Computed values

* CdSe₂Zn [P3m1]: HSE06@PBE calculated energy band gap 1.62 eV [lab value: CdSe2Zn (alloy, F-43m): band gap = 2.1 eV (experimental value quoted from Adachi's 2009 compilation)]
* O₈Ti₃V [Cm], under biaxial strain of +1% in the (001) plane: DFT-r2SCAN calculated energy band gap 0.70 eV
* barium metatitanate (BaTiO₃) [Amm2], under biaxial strain of -4.5% in the (010) plane: DFT-PBE calculated energy band gap 2.24 eV [lab value: BaTiO3 (P4mm): band gap = 3.3 eV (n-type)]
* lanthanum aluminium oxide (LaAlO₃) [Imma], at p = 1.5 GPa: DFT-PBEsol calculated energy band gap 3.72 eV [lab value: LaAlO3 (perovskite) at ambient pressure: band gap = 5.6 eV (d-state bandgap)]
* lead magnoniobate (Pb₃MgNb₂O₉) [P3̄m1]: DFT-PBE calculated energy band gap 2.65 eV [lab value: Pb3MgNb2O9 (alloy, Pm-3m): band gap = 3.41 eV (spectroscopic ellipsometry)]
* Cd₂S₂SeZn [P3m1], +6.75% shear deformation between [0001] and [11̄00]: DFT-PBE calculated energy band gap 0.58 eV
* Mg5ZnO6 [P2/m], +2.25% shear strain between [001] and [100]: DFT-PBEsol calculated energy band gap 3.37 eV
* CdHgCl4 [P-4m2]: r²SCAN+D3(BJ) calculated energy band gap 2.44 eV